Calculated properties

compound	space group	system	method	remark	volume [Å³/atom]	experimental value
monoclinic Cd2O3Zn	Cc	at p = 5 GPa	BEEF-vdW	-	14.9	-
tetragonal Nb6TiV	P4/mmm	-	DFT-r2SCAN	-	17.3	-
orthorhombic Hf2PtSi2	Immm	-	r²SCAN+rVV10	-	16.3	-
monoclinic Mg2O4Zr	C2/m	-	DFT-PBEsol	-	12.9	-
cubic Cd3HgSe4	P-43m	-	DFT-r2SCAN	-	29.0	-
trigonal AgF6GaSn	P312	-	mBEEF	-	15.5	-
tetragonal FeSiY	P4/nmm	-	DFT-r2SCAN	-	17.6	-
rhombohedral Cd5Se2Te3	R3m	-	PET-OMAD-S+D3(BJ) (machine-learned potential)	-	30.6	-
trigonal CSe2TaV	P3m1	-	vdW-DF-C09	-	15.9	-
ScGaN2	R-3m	at 7.5 GPa	PET-OMat-S (machine-learned potential)	-	10.3	-
cubic CuNiTe	F-43m	-2% equibiaxial strain in (001)	DFT-HSE06	-	16.3	-
Zr2Ti3WC6	P4/mmm	-	DFT-r2SCAN	-	11.2	-
tetragonal CMoN2Nb2	I4/mmm	-	DFT-HSE06	-	10.5	-
tetragonal Cu2IrMg	P4/mmm	-	DFT (LDA)	-	12.7	-
tetragonal Ag2CuSbTe4	I-42m	+2% [100] uniaxial strain	PET-OMAD-S (machine-learned potential)	-	30.6	-
monoclinic Ge2S4SbScSe	Cm	-	PET-OMat-S (machine-learned potential)	-	24.0	-
hexagonal cadmium oxide	P63mc	-	LDA+U	-	15.8	CdO (Fm-3m): volume = 12.94 Å³/atom (diffraction)
InAl5AsSb5	P3m1	-1.5% biaxial strain in the (11-20) plane	TM	-	28.3	-
tetragonal HfMgZn	I4mm	-	DFT-r2SCAN	-	18.9	-
tetragonal BrH8IN2	P4mm	-	rVV10	-	12.5	-
tetragonal CGaSc2Zr	P4/mmm	-	WC	-	17.4	-
rhombohedral CrF6Fe	R-3	-	DFT-r2SCAN	not the ground state	12.3	-
LiNbO3-type magnesium titanate	-	-	rSCAN	-	10.1	MgTiO3 (R-3): volume = 10.26 Å³/atom (diffraction)
orthorhombic Cs6Fr2SeTe3	Fmm2	-	PET-MAD-S 1.6 (machine-learned potential)	-	57.3	-
BaMg2InGa	I4mm	-	PET-MAD-S 1.6 (machine-learned potential)	-	27.8	-
tetragonal RuTa2	I4/mmm	-	DFT-r2SCAN	-	16.5	-
InGaP2	P3m1	at 1 GPa	DFT (LDA)	-	22.0	-
tetragonal Hf2Sn	I4/mmm	-	N12	-	21.1	-
monoclinic BiKO2	C2/c	-	DFT-r2SCAN	-	19.1	volume = 18.92 Å³/atom (diffraction)
Ga3Al2AsSb4	Imm2	-	DFT-HSE06	-	27.8	-
trigonal Au2Ge2ScY	P3m1	+1.6% equibiaxial strain in (0001)	DFT-r2SCAN	-	20.1	-
rhombohedral Al7As3Sb4	R3m	-	PET-MAD-S 1.6+D3(BJ) (machine-learned potential)	-	26.2	-